Calculated properties

HSE06 hybrid DFT predicts that SiSn in Pmma (+2.4% biaxial strain in the (001) plane) has a calculated smallest direct gap of 0.221 eV, a strain-induced change in total energy of 11.11 meV atom⁻¹ and an average in-plane stress (tensile positive) of 2.613 GPa.
GGA-PBEsol predicts that Ca6ZrS8 in Fm-3m has a calculated smallest direct gap of 1.937 eV.
DFT-LDA predicts that LiCNS in R3m has an electron effective mass m* of 1.14 m_e.
GGA-PBEsol gives YInSi2O7 in C2 a S-wave velocity of the polycrystalline material of 3.604 km s⁻¹ and a Debye temperature ΘD from the average sound velocity of 518.8 K.
r2SCAN meta-GGA predicts that MgZn6Se6Te in R3m (on the lattice of MgCd6Se6Te) has an average nearest-neighbor distance of 2.628 Å and an average nearest-neighbor distance at the 4-coordinate Zn site of 2.654 Å.
GFN1-xTB (tight binding) gives B4P2AsSb in P3m1 a G_VRH of 117.0 GPa, a Young's modulus (Voigt–Reuss–Hill average) of 278.2 GPa, an elastic tensor component C11 of 323.5 GPa, an elastic tensor component C12 of 70.67 GPa, an elastic tensor component C13 of 44.78 GPa and an elastic tensor component C33 of 375.6 GPa.
GGA-PBEsol gives ordered K0.5Na0.5AuTe in Amm2 (remark: doubtful: it relaxed to a cell whose proportions differ from the given one's by over 8%; without LO-TO splitting) a maximum zone-center phonon frequency (no LO-TO splitting) of 197 cm^-1.
rev-vdW-DF2 predicts that CsHSe in I4mm (remark: doubtful) has a hole effective mass (harmonic mean over directions) of 1.127 m_e.
GGA-PBEsol predicts that ZnSc2SSe3 in P1 has a mean atomic volume of 26 Å^3/atom.
r2SCAN+SOC gives η-AuSn4 in Ccce (+1.6% [001] uniaxial strain) a mean atomic volume of 26 Å^3/atom. As measured, unstrained AuSn4 (Aea2) has a volume of 24.84 Å³/atom (diffraction).
r2SCAN meta-GGA predicts that Cu9Sn2Rh in Immm has an average distance from Rh to its 12 nearest neighbors of 2.608 Å.
r2SCAN meta-GGA predicts that NiPtAl2 in P4/mmm (uniaxial [001] strain of +1.6%, laterally clamped) has a N(E) within ~0.2 eV of EF of 0.423 states/eV per atom, a ⟨vF⟩ of 6.503 10⁵ m/s, a strain-induced change in total energy of 2.438 meV atom⁻¹ and a σ_uniaxial (tensile > 0) of 3.556 GPa.
r2SCAN meta-GGA predicts that Hg2Zn2Se3Te in Cm (+1.2% biaxial strain in the (001) plane) (remark: without LO-TO splitting) has a maximum zone-center phonon frequency (no LO-TO splitting) of 205 cm^-1.
HSE06 hybrid DFT predicts that tetragonal lead titanate in P4mm has a calculated smallest direct gap of 3.960 eV.
optB88-vdW gives Sr2CN2F2 in P-3m1 (+1% uniaxial strain along [1-100], other dimensions held) a calculated smallest direct gap of 3.733 eV.
r2SCAN meta-GGA predicts that SrSnPbTe3 in Imm2 has an enthalpy of formation of -0.9 eV atom⁻¹.
HSEsol predicts that Mg3RhGa2 in Immm (remark: doubtful: it relaxed to a cell whose proportions differ from the given one's by over 8%) has a bulk modulus B of 74 GPa.
HSE06 hybrid DFT predicts that CdScS2 in R-3m (remark: without LO-TO splitting) has a maximum zone-center phonon frequency (no LO-TO splitting) of 326 cm^-1.
SevenNet-l3i5 (machine-learned potential) predicts that BaPdInAl2 in I4mm has a G_VRH of 16.19 GPa, a Young's modulus (Voigt–Reuss–Hill average) of 44.19 GPa, an elastic tensor component C11 of 79.29 GPa, an elastic tensor component C12 of 30.21 GPa, an elastic tensor component C13 of 51.36 GPa and an elastic tensor component C33 of 70.92 GPa.
SG4 predicts that PtPd2In3 in P4/mmm has a N(E) within ~0.2 eV of EF of 0.362 states/eV per atom.
r2SCAN meta-GGA gives Cd2OTe in I-42d ((001) in-plane biaxial strain of +3%, no out-of-plane cell relaxation) a lowest Γ-point phonon frequency excluding acoustic modes (imaginary reported as negative) of 47.98 cm^-1.
PBEsol+U predicts that ScZn2SbO6 in R3 (+3.6% [0001] uniaxial strain) has an orientationally averaged electronic relative permittivity εr,∞ of 4.488, a directionally averaged long-wavelength refractive index of 2.119 and a birefringence (ne − no) of 0.014.
vdW-DF-cx predicts that SrScSn in P4/nmm has a N(E) within ~0.2 eV of EF of 1.372 states/eV per atom.
AM05 predicts that fluorite calcium fluoride (shear strain of +3.38% between the [110] and [001] directions) has a lowest Γ-point phonon frequency excluding acoustic modes (imaginary reported as negative) of 236.7 cm^-1.